ordered ScTe0.5Se0.5 in P3m1, -0.75% uniaxial strain along [1-100] by PBE+D3(BJ) -> average transverse strain 0.195 %
Ti in Fm-3m by DFT (PBE) -> V/N 17 A^3/atom [observed: Ti (P63/mmc): volume 17.66 Å³/atom (diffraction)]
AgCuAl in P3m1, +2.4% uniaxial strain along [0001] by DFT (PBEsol) -> V/N 15 A^3/atom
Ti2CuAl in P4/mmm, +0.5% biaxial strain in the (001) plane by DFT (PBE) -> electronic density of states near the Fermi level (within about 0.2 eV) 1.003 states/eV per atom
HfNbN2 in P-3m1 by r2SCAN meta-GGA -> E_f -1.6 eV per atom
zinc-blende AlN, +0.8% biaxial strain in the (001) plane by DFT (PBEsol) -> lowest optical phonon frequency at Γ (imaginary shown as negative) 639.8 cm-1, ε∞ (isotropic average) 4.653 [observed: unstrained AlN (zinc blende, F-43m): electronic permittivity 4.2]
ordered Sc0.5Ga0.5N in P-4m2, +4.5% uniaxial strain along [100] by revPBE -> strain energy per atom 13.53 meV per atom, uniaxial stress (tension positive) 6.807 GPa
ordered Ge1.5Si1.5N4 in R3, +0.75% uniaxial strain along [0001] by PBE0@PBE -> theoretical band gap Eg 5.0 eV
Ca2SeTe in R-3m, -1% biaxial strain in the (10-10) plane by HSE06@PBE -> theoretical band gap Eg 2.4 eV
BaSrZr2O6 in Amm2 by GW (G0W0 from PBE) -> theoretical direct band gap 5.048 eV
B2 NiSi in Pm-3m by MACE-MPA-0 (machine-learned potential) -> B0 168 GPa [observed: NiSi (Pnma): bulk modulus 165 GPa (powder, 300 K, synchrotron X-ray diffraction in a diamond anvil cell)]
H12CuSnN2O6 in P-1, +3% biaxial strain in the (100) plane by r2SCAN+D3(BJ) -> total magnetic moment per atom 0.0 μ_B/atom
ordered Sn0.5Si0.5O2 in Cmmm, -3% biaxial strain in the (001) plane by DFT (PBEsol) -> V/N 10 A^3/atom
ordered AlTe0.5Se0.25S0.25 in P3m1 by PBE+D3(BJ) -> lowest optical phonon frequency at Γ (imaginary shown as negative) 23.29 cm-1
ScAgS2 in R3m, +3% shear strain between [0001] and [11-20] by DFT (PBEsol) -> strain energy per atom 0.764 meV per atom, τ 0.444 GPa
TiNbCN in R3m, on the lattice of CrNbCN by r2SCAN meta-GGA -> theoretical band gap Eg 0.0 eV
La2Y2Si3 in P-6m2, at 3 GPa by PET-OMAD-S (machine-learned potential) -> V/N 29 A^3/atom
cubic BaZrO3 in Pm-3m, -1% biaxial strain in the (110) plane by DFT (PBEsol) (remark: doubtful) -> static dielectric constant ε0 56 [observed: unstrained BaZrO3 (perovskite, Pm-3m): static permittivity 43 (298 K)]
ferroelectric orthorhombic HfO2 by r2SCAN meta-GGA -> E_f -3.8 eV per atom [observed: HfO2 (phase not stated): formation enthalpy -1140 kJ/mol, or -3.93 eV/atom (293 K)]
rutile MnO2, -1.5% biaxial strain in the (001) plane, other dimensions held by DFT (PBEsol) -> total magnetic moment per atom 0.0 μ_B/atom
Ru5PdGe2Si in Amm2 by DFT (PBEsol) -> electronic density of states near the Fermi level (within about 0.2 eV) 0.857 states/eV per atom
ordered In0.5Al0.5N in P3m1 by r2SCAN meta-GGA -> B0 168 GPa
Nb2O5 in Pmm2 by DFT-LDA -> theoretical band gap Eg 1.4 eV [observed: Nb2O5 (phase not stated): band gap 3.4 eV (n-type)]
Se in P3_121 by mBJ -> theoretical band gap Eg 0.8 eV [observed: band gap 1.8 eV (298 K)]